Computed values

We ran r²SCAN+rVV10 on tetragonal magnesium nickel hydride (Mg2NiH4) in I-42m and found that its volume per atom is 9.7 Å3/atom. Experiment gives Mg2NiH4 (C2/m) a volume of 9.81 Å³/atom (diffraction).